{"compound": "stishovite (SiO2)", "experiment": "optical gap = 8.75 eV (single crystal, 290 K, optical absorption threshold)", "method": "QSGW", "calculated band gap Eg [eV]": 9.7}
{"compound": "TiIr2Ga", "space_group": "P4/mmm, #123", "system": "neutral Ga antisite on the Ti site, 32-atom supercell", "method": "r2SCAN+SOC", "N(E) within ~0.4 eV of EF [states/eV per atom]": 0.369}
{"compound": "(100) Ru2CuAl3 surface", "space_group": "P4/nmm, #129", "system": "8.5 Å thick film", "method": "HSE12s", "calculated band gap Eg [eV]": 0.0}
{"compound": "TaNb2Mo3", "space_group": "Cmm2", "method": "rev-vdW-DF2", "remark": "doubtful: it includes the strain energy of another functional's geometry", "formation energy from the elements [eV/atom]": -0.1}
{"compound": "PbTi3O7", "space_group": "P21/m", "method": "HSE12s", "calculated widest gap in the density of states around EF [eV]": 3.463, "calculated energy gap between occupied and unoccupied states [eV]": 3.463}
{"compound": "(010) CsCl2 surface", "space_group": "C2/m, #12", "system": "7.1 Å thick film", "method": "DFT-PBEsol", "E_surf [J/m²]": 0.3}
{"compound": "(010) Mg3S2Se surface", "space_group": "Cc, #9", "system": "18.3 Å thick film", "method": "DFT (LDA)", "remark": "doubtful: it includes the strain energy of another functional's geometry", "E_surf [J/m²]": 0.6}
{"compound": "(100) TlHBr2 surface", "space_group": "I4/mcm, #140", "system": "3.7 Å thick film", "method": "DFT-HSE06", "calculated smallest valence-to-conduction band gap at the same k-point [eV]": 4.016}
{"compound": "Hf3TiPd2", "space_group": "P4mm", "system": "neutral Pd vacancy (8-fold site), 24-atom cell, from the pure elements", "method": "PET-MAD-S 1.6 (machine-learned potential)", "defect formation energy [eV]": 2.1}
{"compound": "Co2PtSi2", "system": "thin (100)-oriented layer, film thickness ~13 Å, plane indexed on the ordered lattice, Ru replacing the outermost Co atoms", "method": "DFT-r2SCAN", "E_vac − EF [eV]": 4.5}
{"compound": "Cu2Al3", "space_group": "P-3m1, #164", "system": "Rh incorporated on the Cu sublattice, substituted fraction x = 1/18", "method": "DFT-r2SCAN", "energy of substitution [eV]": -2.7}
{"compound": "Na2CrF4", "space_group": "P21/c", "method": "HSEsol", "max. atomic spin moment ms [μB]": 3.720}
{"compound": "ScVFe4", "space_group": "F-43m, #216", "system": "neutral Fe vacancy defect, 24-atom cell, μi = μi(pure element)", "method": "DFT-r2SCAN", "remark": "doubtful", "defect formation energy [eV]": 2.2}
{"compound": "InGaSSe", "space_group": "C2/m, #12", "system": "neutral Ga vacancy defect, 24-atom supercell", "method": "r2SCAN+D3(BJ)-ATM", "cell spin magnetic moment [μB]": 1, "max. atomic spin moment ms [μB]": 0.397}
{"compound": "Sb6S4Se2Te3", "space_group": "Cm, #8", "system": "2D slab, thickness of 2 layers", "method": "r2SCAN+D3(BJ)", "cleavage energy Ecl [J/m²]": 0.3}
{"compound": "double perovskite Ba2CdReO6", "experiment": "a = 8.326 Å (300 K, synchrotron X-ray powder diffraction)", "method": "DFT-r2SCAN", "unit-cell edge length a [Å]": 8.339}
{"compound": "TaNb14Rh", "space_group": "P4/mmm, #123", "system": "neutral Nb vacancy defect (site 1 of 5), 32-atom cell, μi = μi(pure element)", "method": "DFT-HSE06", "remark": "doubtful: it includes the strain energy of another functional's geometry", "defect formation energy [eV]": 3.6}
{"compound": "TiCo2NiSi2", "space_group": "P21/m", "system": "neutral C interstitial, 24-atom cell, from the pure elements", "method": "DFT-HSE06", "remark": "doubtful: it includes the strain energy of another functional's geometry", "defect formation energy [eV]": 0.8}
{"compound": "(010) Nb3B4 surface", "space_group": "Immm, #71", "system": "4.9 Å thick film", "method": "DFT-PBEsol", "E_surf [J/m²]": 4.0}
{"compound": "(10-10) WRu5 surface", "space_group": "P-62m, #189", "system": "4.1 Å thick film", "method": "DFT-HSE06", "remark": "doubtful: it includes the strain energy of another functional's geometry", "E_surf [J/m²]": 3.3}
{"compound": "MgWPd6", "space_group": "P4/mmm, #123", "system": "neutral Pd antisite on the W site, 32-atom supercell", "method": "DFT-HSE06", "N(E) within ~0.4 eV of EF [states/eV per atom]": 0.357}
{"compound": "Sc2Al3SiGe", "space_group": "Cm, #8", "method": "DFT-HSE06", "V/N [A^3/atom]": 17}
{"compound": "La3ScO", "space_group": "Pm-3m", "system": "neutral H interstitial, 35-atom cell, from the pure elements", "method": "DFT (LDA)", "remark": "doubtful: it includes the strain energy of another functional's geometry", "defect formation energy [eV]": -0.9}
{"compound": "Cu3Al2InSe6", "space_group": "C2, #5", "method": "rVV10", "formation energy from the elements [eV/atom]": -0.4}
{"compound": "(010) Cd3Hg2Se2Te3 surface", "space_group": "Cm, #8", "system": "6.7 Å thick film", "method": "HSEsol", "ionisation energy [eV]": 5.8}
{"compound": "MnFe3Co", "space_group": "Imm2", "system": "(010) surface, 7.0 Å film", "method": "DFT-r2SCAN", "remark": "doubtful: the result may owe much to the strain of another method's geometry", "max. atomic spin moment ms [μB]": 3.705}
{"compound": "Hg2Zn3Se2Te3", "space_group": "R3m", "system": "(11-20) surface, 4.3 Å film", "method": "DFT-PBEsol", "E_vac − E_CBM [eV]": 3.7}
{"compound": "(101) AuPb3 surface", "space_group": "I-42m, #121", "system": "8.0 Å thick film", "method": "DFT (LDA)", "E_vac − EF [eV]": 4.1}
{"compound": "YPd2Au8", "system": "thin (100)-oriented layer, around 7 Å in thickness, indices relative to the ordered structure's axes", "method": "HISS", "calculated band gap Eg [eV]": 0.0}
{"compound": "two-layer pseudowollastonite (CaSiO3)", "system": "Na incorporated on the Ca sublattice (site 1 of 2), substituted fraction x = 1/6", "method": "DFT-HSE06", "remark": "doubtful: the cell isn't fully relaxed", "calculated widest gap in the density of states around EF [eV]": 5.274, "calculated energy gap between occupied and unoccupied states [eV]": 1.093, "cell spin magnetic moment [μB]": 1, "max. atomic spin moment ms [μB]": 0.367}
{"compound": "Ca2Ir2GeSi", "space_group": "P4mm, #99", "system": "neutral Ca vacancy defect (14-fold site), 24-atom supercell", "method": "DFT-r2SCAN", "N(E) within ~0.4 eV of EF [states/eV per atom]": 0.427}
{"compound": "TaNb2Mn3", "space_group": "P4/mmm, #123", "method": "DFT-HSE06", "calculated band gap Eg [eV]": 0.0}